r²SCAN+U shifted to the HSE06 gap gives BaCoS$_{2}$O$_{8}$ (P$\bar{1}$, No. 2) a refractive index at 589 nm in a direction 25° from the a axis of 1.64, a refractive index at 589 nm in a direction 43° from the b axis of 1.65 and a n at 589 nm along the indicatrix axis 22° from the crystallographic c axis of 1.67.
r²SCAN+rVV10 shifted to the HSE06 gap predicts that BaN (C2/m, No. 12) has a refractive index at 589 nm in a direction 6° from the b axis of 2.86, a refractive index at 589 nm in a direction 14° from the a axis of 3.14 and a n at 589 nm along the indicatrix axis 12° from the crystallographic c axis of 3.46.
r²SCAN shifted to the HSE06 gap gives ErLiO$_{2}$ (I4$_{1}$/amd, No. 141) an index of refraction at 589 nm for light polarized perpendicular to the c-axis of 1.85 and a refractive index n in the crystallographic c direction at λ = 589 nm of 1.87.
r²SCAN+rVV10 shifted to the HSE06 gap predicts that SrAg$_{2}$C$_{2}$O$_{6}$ (P$\bar{3}$, No. 147) has an index of refraction at 589 nm for light polarized perpendicular to the c-axis of 1.79 and a refractive index n in the crystallographic c direction at λ = 589 nm of 1.67.
r²SCAN shifted to the HSE06 gap gives AlBa$_{3}$F$_{9}$ (Pnma, No. 62) a n (E ∥ a, λ = 589 nm) of 1.51, a b-axis refractive index at 589 nm of 1.50 and a refractive index n in the crystallographic c direction at λ = 589 nm of 1.52.
r²SCAN shifted to the HSE06 gap predicts that ZnTlLiF$_{4}$ (P2$_{1}$/m, No. 11) has a refractive index at 589 nm in a direction 30° from the a axis of 1.68, a b-axis refractive index at 589 nm of 1.70 and a n at 589 nm along the indicatrix axis 41° from the crystallographic c axis of 1.71.
r²SCAN+rVV10 shifted to the HSE06 gap gives Pm$_{2}$Br$_{5}$ (P2$_{1}$/m, No. 11) a refractive index (589 nm, nearly ⊥ bc plane) of 1.94, a b-axis refractive index at 589 nm of 2.45 and a n at 589 nm along the indicatrix axis 5° from the crystallographic c axis of 2.20.
r²SCAN+rVV10 shifted to the HSE06 gap gives Na2PtTe2 (Cmc21) a n (E ∥ a, λ = 589 nm) of 4.48, a b-axis refractive index at 589 nm of 3.09 and a refractive index n in the crystallographic c direction at λ = 589 nm of 3.62.
r²SCAN+U shifted to the HSE06 gap gives γII-MnLi$_{2}$SiO$_{4}$ a n (E ∥ a, λ = 589 nm) of 1.68, a b-axis refractive index at 589 nm of 1.69 and a refractive index n in the crystallographic c direction at λ = 589 nm of 1.70.
r²SCAN+U+rVV10 shifted to the HSE06 gap predicts that MoCsH$_{2}$Cl$_{8}$ (P$\bar{1}$, No. 2) has a n at 589 nm along the indicatrix axis 42° from the crystallographic c axis of 2.42, a refractive index at 589 nm in a direction 55° from the b axis of 2.51 and a refractive index at 589 nm in a direction 41° from the a axis of 2.61.
r²SCAN+rVV10 shifted to the HSE06 gap predicts that Mg$_{2}$CaSb$_{2}$ (P$\bar{3}$m1, No. 164) has an index of refraction at 589 nm for light polarized perpendicular to the c-axis of 3.56 and a refractive index n in the crystallographic c direction at λ = 589 nm of 3.71.
r²SCAN+rVV10 shifted to the HSE06 gap gives C14H10CuN2O11Sr (P-1) a refractive index at 589 nm in a direction 12° from the a axis of 1.56, a n at 589 nm along the indicatrix axis 13° from the crystallographic c axis of 1.92 and a refractive index at 589 nm nearly normal to the ac plane of 2.03.
r²SCAN shifted to the HSE06 gap predicts that LiSm2IrO6 (P21/c) has a refractive index at 589 nm in a direction 56° from the a axis of 2.01, a n at 589 nm along the indicatrix axis 22° from the crystallographic c axis of 2.00 and a b-axis refractive index at 589 nm of 2.92.
r²SCAN+rVV10 shifted to the HSE06 gap predicts that VCaCsS$_{4}$ (P2$_{1}$/m, No. 11) has a refractive index at 589 nm approximately along c* of 2.46, a refractive index at 589 nm in a direction 7° from the a axis of 2.58 and a b-axis refractive index at 589 nm of 2.58.
r²SCAN shifted to the HSE06 gap predicts that PuTh$_{2}$Ca$_{3}$N$_{6}$ (C2/m, No. 12) has a refractive index at 589 nm approximately along c* of 2.74, a refractive index at 589 nm in a direction 3° from the b axis of 3.08 and a refractive index at 589 nm in a direction 10° from the a axis of 3.41.
r²SCAN shifted to the HSE06 gap gives PuO$_{2}$Cl$_{2}$ (Pnma, No. 62) a n (E ∥ a, λ = 589 nm) of 2.10, a b-axis refractive index at 589 nm of 2.53 and a refractive index n in the crystallographic c direction at λ = 589 nm of 2.14.
r²SCAN+rVV10 shifted to the HSE06 gap predicts that InCaCsBr$_{6}$ (P312, No. 149) has an index of refraction at 589 nm for light polarized perpendicular to the c-axis of 1.77 and a refractive index n in the crystallographic c direction at λ = 589 nm of 1.76.
In the lab, CrNa2O4 (Cmcm) shows a refractive index of 1.765 (powder, at 589 nm, least principal value, grain immersion in white light). r²SCAN shifted to the HSE06 gap gives CrNa$_{2}$O$_{4}$ (Cmcm, No. 63) a n (E ∥ a, λ = 589 nm) of 1.94, a b-axis refractive index at 589 nm of 1.96 and a refractive index n in the crystallographic c direction at λ = 589 nm of 1.95.
r²SCAN shifted to the HSE06 gap predicts that AmK$_{4}$O$_{4}$ (C2/m, No. 12) has a b-axis refractive index at 589 nm of 1.80, a refractive index at 589 nm in a direction 20° from the a axis of 1.91 and a n at 589 nm along the indicatrix axis 51° from the crystallographic c axis of 1.96.
r²SCAN+rVV10 shifted to the HSE06 gap gives Hg$_{2}$BaRb$_{2}$S$_{4}$ (C2/m, No. 12) a refractive index at 589 nm in a direction 19° from the a axis of 2.38, a n at 589 nm along the indicatrix axis 40° from the crystallographic c axis of 2.57 and a b-axis refractive index at 589 nm of 2.65.
r²SCAN+U+rVV10 shifted to the HSE06 gap gives MnLiBr$_{4}$ (P$\bar{1}$, No. 2) a refractive index at 589 nm in a direction 29° from the b axis of 1.78, a refractive index at 589 nm in a direction 25° from the a axis of 2.02 and a n at 589 nm along the indicatrix axis 35° from the crystallographic c axis of 3.06.
r²SCAN+U shifted to the HSE06 gap predicts that SnMn$_{2}$PbO$_{8}$ (Cmmm, No. 65) has a n (E ∥ a, λ = 589 nm) of 2.65, a b-axis refractive index at 589 nm of 2.63 and a refractive index n in the crystallographic c direction at λ = 589 nm of 2.93.
r²SCAN shifted to the HSE06 gap predicts that ZrULi$_{2}$O$_{6}$ (R3, No. 146) has an index of refraction at 589 nm for light polarized perpendicular to the c-axis of 2.13 and a refractive index n in the crystallographic c direction at λ = 589 nm of 2.15.
r²SCAN+rVV10 shifted to the HSE06 gap predicts that H$_{2}$SeO$_{4}$ (P2$_{1}$2$_{1}$2$_{1}$, No. 19) has a n (E ∥ a, λ = 589 nm) of 1.73, a b-axis refractive index at 589 nm of 1.68 and a refractive index n in the crystallographic c direction at λ = 589 nm of 1.67.
r²SCAN+rVV10 shifted to the HSE06 gap gives C$_{11}$H$_{19}$N$_{3}$O$_{6}$ (P$\bar{1}$, No. 2) a refractive index at 589 nm in a direction 11° from the b axis of 1.51, a refractive index at 589 nm approximately along c* of 1.74 and a refractive index at 589 nm in a direction 29° from the a axis of 1.77.
r²SCAN+rVV10 shifted to the HSE06 gap gives PdAl2Cl8 (P21/c) a n at 589 nm along the indicatrix axis 36° from the crystallographic c axis of 1.70, a b-axis refractive index at 589 nm of 1.82 and a refractive index at 589 nm in a direction 42° from the a axis of 1.83.
r²SCAN+rVV10 shifted to the HSE06 gap predicts that SiSeS (Ima2, No. 46) has a n (E ∥ a, λ = 589 nm) of 2.39, a b-axis refractive index at 589 nm of 2.16 and a refractive index n in the crystallographic c direction at λ = 589 nm of 2.16.
r²SCAN shifted to the HSE06 gap predicts that CaOHBr (P6$_{3}$mc, No. 186) has an index of refraction at 589 nm for light polarized perpendicular to the c-axis of 1.78 and a refractive index n in the crystallographic c direction at λ = 589 nm of 1.79.
r²SCAN+rVV10 shifted to the HSE06 gap gives C$_{16}$H$_{14}$N$_{2}$O$_{3}$S (P$\bar{1}$, No. 2) a n at 589 nm along the indicatrix axis 41° from the crystallographic c axis of 1.62, a refractive index at 589 nm in a direction 49° from the b axis of 1.89 and a refractive index at 589 nm in a direction 27° from the a axis of 2.19.
r²SCAN+rVV10 shifted to the HSE06 gap predicts that Sm$_{3}$CeRb$_{3}$S$_{8}$ (R$\bar{3}$m, No. 166) has an index of refraction at 589 nm for light polarized perpendicular to the c-axis of 2.35 and a refractive index n in the crystallographic c direction at λ = 589 nm of 2.11.
r²SCAN+rVV10 shifted to the HSE06 gap gives Na2LaTmTe4 (P2/m) a refractive index at 589 nm normal to the ab plane of 2.75, a b-axis refractive index at 589 nm of 3.02 and a n (E ∥ a, λ = 589 nm) of 3.05.
r²SCAN+rVV10 shifted to the HSE06 gap gives GaHgSCl (P3m1, No. 156) an index of refraction at 589 nm for light polarized perpendicular to the c-axis of 2.90 and a refractive index n in the crystallographic c direction at λ = 589 nm of 2.56.